monoclinic Ta4WHf2C7 in #8 / PBE / density of states within about 0.4 eV of the Fermi energy 0.285 states/eV per atom
cubic Ba2ZrPbO6 in #225, -0.75% (111) biaxial strain / PBEsol / strain energy 1.546 meV/atom / average in-plane stress (σ_xx + σ_yy)/2 (tensile > 0) -1.952 GPa
cubic antiperovskite lithium oxybromide / PBE+D3 / mean atomic volume 12.1 Å³ per atom; vs experiment: volume = 13.35 Å³/atom (diffraction)
orthorhombic AuHgPb8 in #21, biaxially strained by +3% in the (010) plane, cell otherwise fixed / PBE / average in-plane stress (σ_xx + σ_yy)/2 (tensile > 0) 1.826 GPa
tetragonal Li6O2ClBr in #123, -1% (001) biaxial strain / r2SCAN / strain energy 0.828 meV/atom / average in-plane stress (σ_xx + σ_yy)/2 (tensile > 0) -1.134 GPa
tetragonal BST50 (BaSrTi2O6) in #123, P4/mmm chemical order, 33% hetero-pairs / PBEsol (remark: doubtful: the cells may differ in a second way, such as a distortion that only some of them made, so their differences needn't come from the stated change) / mean atomic volume 12.2 Å³ per atom
orthorhombic ZnMnTe2 in #47, cell parameters taken from CdMnTe2 / PBEsol / density of states within about 0.4 eV of the Fermi energy 0.294 states/eV per atom / maximum local spin moment 3.973 μ_B
tetragonal Sr3Fe2O5Cl2 in #139 / PBE / density of states within about 0.4 eV of the Fermi energy 0.284 states/eV per atom / spin polarization near E_F -27.15 % / maximum local spin moment 3.586 μ_B; vs experiment: ordered moment = 4.4 μB (for Fe, at a low temperature, by neutron diffraction, on a powder)
Li2CdSiS4 in I-4, -3% uniaxial strain along [001] / HSE06@PBE / calculated smallest valence-to-conduction band gap at the same k-point 4.346 eV; vs experiment: unstrained Li2CdSiS4 (Pmn21): band gap = 3.76 eV
hexagonal tungsten disulfide (WS2) in #194 / GW (G₀W₀@PBE) / calculated E_gap 1.28 eV; vs experiment: band gap = 1.35 eV (layer-type)
orthorhombic AlB3N4 in #25, under an applied pressure of 4 GPa / CHGNet 0.3.0+D3(BJ) (machine-learned potential) / mean atomic volume 9.0 Å³ per atom
orthorhombic AuInSSe in #24 / PBE / E_f -0.29 eV/atom
aluminum arsenide (AlAs), under an applied pressure of 3 GPa / GW (G₀W₀@PBE) / calculated smallest valence-to-conduction band gap at the same k-point 3.034 eV; vs experiment: AlAs (F-43m) at ambient pressure: smallest direct gap = 3.1 eV (300 K, at Gamma)
anatase TiO2 in I41/amd / WC / E_f -3.11 eV/atom; vs experiment: formation enthalpy = -224.6 kcal/mol (anatase, 298 K)
Fe2CoPd in Pmmm, -1.5% biaxial strain in the (010) plane / MACE-MPA-0 (machine-learned potential) / mean atomic volume 12.8 Å³ per atom
hexagonal Ta2InSnS4 in #187, ε_[0001] = -0.75%, uniaxial / PBEsol / density of states within about 0.4 eV of the Fermi energy 0.333 states/eV per atom / strain energy 0.641 meV/atom / uniaxial stress (+ tensile, − compressive) -1.224 GPa